Simulation summary

Task: estimate the band alignment in G0W0 (on r2SCAN's bands) result for the (110) surface of monoclinic InVO4 in C2/m.
Answer: E_vac − E_VBM at the G0W0 level 8.19 eV and E_vac − E_CBM (G0W0, most stable face) 2.94 eV

Task: estimate the r2SCAN+rVV10 result for ZnRbSb in P4/nmm, #129.
Answer: mean atomic volume 30.4 Å3/atom

Task: estimate the DFT-r2SCAN result for a Co4Fe3Ge(112) slab in P4/mmm, #123.
Answer: surface energy γ 2.34 J m⁻²

Task: estimate the DFT-r2SCAN result for W10V2N13 in Pmm2, #25.
Answer: mean atomic volume 11.0 Å3/atom

Q: What does DFT-r2SCAN give for Li2Mg5Ga4Te12 in P1?
A: The magnetic moment is 0.00 μB/atom.

Task: estimate the DFT-HSE06 result for WSmN3 in Pna21, #33 (remark: 4f levels left out).
Answer: calculated E_gap 2.02 eV

Task: estimate the DFT-r2SCAN result for a Tm2BaO4(001) slab in Pnma, #62.
Answer: surface energy γ 1.00 J m⁻²

Measurements on Mg2SiO4 (Fd-3m) find a shear modulus of 120 GPa (ringwoodite, 298 K). Measurements on Mg2SiO4 (Pnma) find a Young's modulus of 198 GPa (296 K, from the bulk modulus and Poisson's ratio measured by Chung).
Task: estimate the DFT-r2SCAN result for ringwoodite (Mg2SiO4).
Answer: elastic shear modulus 129 GPa and elastic modulus 316 GPa

Q: What does DFT-r2SCAN give for Ba7Cl2F12 in P-6, #174?
A: The bulk modulus B0 is 58 GPa.

Q: What does DFT-r2SCAN give for the (10-10) surface of K4Bi3SbO12 in R3 (remark: may be polar)?
A: The surface energy γ is 0.79 J m⁻².

As measured, Sb2Te3 (rhombohedral, R-3m) has a formation enthalpy of -56.5 kJ/mol (298 K).
Q: What does r2SCAN+rVV10 give for Sb2Te3 in Pmma, #51?
A: The formation enthalpy is -0.10 eV per atom.

Q: What does DFT-r2SCAN give for Cr2Ti3Ge3 in P63/mcm, #193?
A: The max. atomic moment is 2.58 μB, the Js is 0.00 T, the abs((N_↑ − N_↓)/(N_↑ + N_↓)) at EF is 0.00 % and the min(E_non-FM) − EFM is -210 meV per magnetic atom.

Task: estimate the HSE06+D3 result for AsSBr in P21/c.
Answer: formation enthalpy -0.30 eV per atom

Task: estimate the DFT-r2SCAN result for AlGa7P8 in F-43m, #216.
Answer: formation enthalpy -0.55 eV per atom

Task: estimate the DFT-r2SCAN result for the (10-10) surface of Zr30BeIn4CBi18 in P31m.
Answer: work function 4.03 eV

Task: estimate the DFT-PBEsol result for Ga6CoFe in Cmmm, #65.
Answer: density 7.24 g/cc and N(EF) 0.44 per eV per atom